Crystal & Space group & Case & Theory & Remark & Result & observed \\
\hline
CaSiN$_{2}$ (calcium silicon nitride) & #122 & - & PBEsol & - & static relative permittivity 15 & - \\
HfZnN$_{2}$ & #122 & ε$_{biax}$ = +2.4% in the (001) plane & PBEsol & - & min. optical phonon freq. at Γ (imag. as negative) 138.8 cm^-1; mean clamped-ion dielectric constant 6.888; isotropically averaged refractive index n(λ → ∞) 2.624; signed birefringence (n$_{ε}$ − n$_{ω}$) 0.000 & - \\
InGaAl2Sb4 & P-4m2 & at 1 GPa & LAK & - & computed lowest direct bandgap 0.902 eV & - \\
Ti$_{2}$SiO & #160 & - & MACE-MPA-0 (machine-learned potential) & doubtful: it relaxed to a cell whose proportions differ from the given one's by over 8% & min. optical phonon freq. at Γ (imag. as negative) 141.2 cm^-1 & - \\
AgCuPbSiTe4 & I-4 & - & LDA & without LO-TO splitting & maximum zone-center phonon frequency (no LO-TO splitting) 332 cm^-1 & - \\
CsNa2TaS4 & I-42m & - & rSCAN & - & average volume per atom 30 Å³/atom & - \\
WNbVC$_{3}$ & #107 & +1.5% [100] uniaxial strain, lateral dimensions fixed & HSE06 & - & computed band gap E$_{g}$ 0.0 eV & - \\
ordered MgSi$_{0.5}$Ge$_{0.5}$As$_{2}$ & #82 & - & PBEsol & - & average volume per atom 24 Å³/atom & - \\
ZrS & P4/nmm & -1% biaxial strain in the (001) plane & r²SCAN & - & average volume per atom 18 Å³/atom & unstrained ZrS (P4/nmm): volume 19.88 Å³/atom (diffraction) \\
PdY & #63 & - & HSE06 & without LO-TO splitting & maximum zone-center phonon frequency (no LO-TO splitting) 168 cm^-1 & - \\
GaPdSrBa & #160 & under 2 GPa pressure & LDA & - & DOS within ~0.2 eV of E$_{F}$ 0.988 states/eV per atom; avg. Fermi velocity v$_{F}$ 3.209 10⁵ m/s & - \\
Pt$_{3}$Hf$_{5}$ & #115 & in the unit cell of Ti$_{5}$Pt$_{3}$ & rev-vdW-DF2 & doubtful & DOS within ~0.2 eV of E$_{F}$ 0.564 states/eV per atom & - \\
YLiK$_{2}$I$_{6}$ & #225 & - & DSH & - & computed band gap E$_{g}$ 5.3 eV & - \\
hcp hafnium & #194 & ε$_{biax}$ = +1% in the (10$\bar{1}$0) plane & HSEsol & - & min. optical phonon freq. at Γ (imag. as negative) 49.51 cm^-1 & - \\
Sc$_{3}$La$_{2}$P$_{4}$As & #44 & ε$_{biax}$ = +2.4% in the (010) plane & SCAN & - & DOS within ~0.2 eV of E$_{F}$ 0.073 states/eV per atom & - \\
TiAl$_{3}$ (titanium trialuminide) & #47 & - & HISS & doubtful & avg. Fermi velocity v$_{F}$ 5.952 10⁵ m/s & - \\
ordered Mg$_{0.5}$Cd$_{0.5}$S$_{0.5}$Se$_{0.5}$ & #25 & under 1 GPa pressure & PBEsol & - & min. optical phonon freq. at Γ (imag. as negative) 59.66 cm^-1; average lattice thermal conductivity at 300 K 7.394 W m-1 K-1; Tr(κ$_{L}$)/3 at 300 K with zero isotopic mass variance 7.612 W m-1 K-1 & - \\
Al$_{3}$GaP$_{3}$N & #25 & - & OFR2 & - & m$_{h}$* (harmonic average over directions) 0.349 m_0 & - \\
ZnZr3N & Pmmm & - & HSE06 & without LO-TO splitting & maximum zone-center phonon frequency (no LO-TO splitting) 609 cm^-1 & - \\
CuLuO$_{2}$ & #194 & -1.5% biaxial strain parallel to (10$\bar{1}$0), zero out-of-plane strain & r2SCAN+D3(BJ)-ATM & without LO-TO splitting & maximum zone-center phonon frequency (no LO-TO splitting) 788 cm^-1 & - \\
CsClF$_{2}$ & #58 & - & r²SCAN & - & a 5.544 Å; b-axis length 7.644 Å; c-axis length 4.983 Å; D$_{calc}$ 3.245 g/cm^3; nearest-neighbor distance averaged over all atoms 2.160 Å; average nearest-neighbor distance around Cl (CN = 2) 1.870 Å & - \\
In$_{2}$AgLiS$_{4}$ & #82 & - & r2SCAN+D3(BJ)-ATM & - & min. optical phonon freq. at Γ (imag. as negative) 51.01 cm^-1; mean clamped-ion dielectric constant 5.428; isotropically averaged refractive index n(λ → ∞) 2.330 & - \\
Al$_{4}$N$_{3}$P & #215 & under 12 GPa pressure & r²SCAN & - & computed band gap E$_{g}$ 0.0 eV & - \\
L12 TiIr3 & Pm-3m & at 2 GPa & rSCAN & - & average volume per atom 14 Å³/atom & TiIr3 (Pm-3m) at ambient pressure: volume 14.21 Å³/atom (diffraction) \\